DFT results

Ir2RhTe8 (No. 2) was studied in GGA-PBEsol, where its density of states N(E) averaged over approximately EF ± 0.4 eV equals 0.338 states/eV per atom.
RuGaC (P21/m) was studied in BLYP, where its density of states N(E) averaged over approximately EF ± 0.4 eV equals 0.453 states/eV per atom.
Within N12, LaMn7O12 (No. 204) (under an applied pressure of 8 GPa) is found to have a density of states N(E) averaged over approximately EF ± 0.4 eV of 0.657 states/eV per atom, a DOS spin polarization near EF of -40.71 % and a largest local spin magnetic moment μ_spin of 3.572 μB. In experiments on LaMn7O12 (C2/m), the ordered moment is 3.86 μB (for Mn, the largest, on the A-site manganese, at 1.5 K, by neutron diffraction, on a powder).
Y2In3GaN6 (P4mm) (at 5 GPa) was studied in HLE17, where its density of states N(E) averaged over approximately EF ± 0.4 eV equals 0.207 states/eV per atom.